We ran r²SCAN on Sc<sub>5</sub>Ti<sub>2</sub>B<sub>8</sub>C<sub>2</sub>H<sub>2</sub> (No. 166) and found that its volume is 9.9 Å³ per atom.

We ran r²SCAN on AlB2-type MnB2 (P6/mmm) and found that its volume is 7.9 Å³ per atom. As measured, it has a volume of 7.93 Å³/atom (diffraction).

When Cu2ZnSiSe4 (I-4) is calculated with PBEsol, the volume is 20.7 Å³ per atom.

We ran r²SCAN on AlTi<sub>5</sub>GeSi<sub>8</sub> (No. 88) and found that its volume is 14.5 Å³ per atom.

We ran HSE06 on GeO<sub>2</sub> (No. 141) and found that its volume is 10.3 Å³ per atom. Measurements on GeO2 (P42/mnm) find a volume of 9.20 Å³/atom (diffraction).

We ran r²SCAN on Mg<sub>22</sub>ScY<sub>6</sub> (No. 160) and found that its volume is 25.0 Å³ per atom.

When Ca<sub>3</sub>UO<sub>10</sub>C<sub>2</sub> (No. 14) is calculated with HSE06, the volume is 12.3 Å³ per atom.

When W<sub>6</sub>OsTiBa<sub>16</sub>O<sub>40</sub> (No. 8) is calculated with HSE06, the volume is 15.4 Å³ per atom.

When SiOS3 (I-4) is calculated with r²SCAN+rVV10, the volume is 20.9 Å³ per atom.

We ran HSE06 on Ta<sub>4</sub>Tl<sub>2</sub>O<sub>11</sub> (No. 167) and found that its volume is 12.6 Å³ per atom.

We ran r²SCAN on Ca6Zr7Ti(BO3)14 (R-3) and found that its volume is 11.2 Å³ per atom.

We ran r²SCAN on Ta<sub>3</sub>Sc<sub>6</sub>C<sub>8</sub>Br (No. 164) and found that its volume is 12.9 Å³ per atom.

When La3GaO6 (Ia-3) (no spin) is calculated with r²SCAN+rVV10, the volume is 15.9 Å³ per atom.

When Nb<sub>3</sub>CsO<sub>6</sub> (No. 189) is calculated with r²SCAN, the volume is 17.2 Å³ per atom.

When AlMo<sub>2</sub>Ti (No. 216) is calculated with r²SCAN, the volume is 15.5 Å³ per atom.

We ran r²SCAN on Mg2Ti3Ta4N9 (R-3m) and found that its volume is 10.2 Å³ per atom.

We ran r²SCAN+rVV10 on Sn<sub>4</sub>Ba<sub>4</sub>Cs (No. 59) and found that its volume is 45.4 Å³ per atom.

When Al<sub>2</sub>LaN<sub>3</sub> (No. 36) is calculated with r²SCAN, the volume is 13.2 Å³ per atom.

We ran HSE06+D3 on Sn<sub>2</sub>Ga<sub>14</sub>Mg<sub>12</sub>Se<sub>21</sub>S<sub>14</sub> (No. 147) and found that its volume is 21.6 Å³ per atom.

We ran r²SCAN+rVV10 on SbAs3 (Cm) and found that its volume is 25.5 Å³ per atom.

When Be<sub>2</sub>B<sub>2</sub>O<sub>5</sub> (No. 36) is calculated with HSE06, the volume is 7.1 Å³ per atom.

When Mg<sub>8</sub>Cs<sub>2</sub>SbAs<sub>5</sub> (No. 123) is calculated with r²SCAN, the volume is 28.0 Å³ per atom.

We ran r²SCAN on ZrMnNi4 (F-43m) and found that its volume is 12.8 Å³ per atom.

When NaSr2AsO4 (#31) is calculated with r²SCAN, the volume is 15.7 Å³ per atom.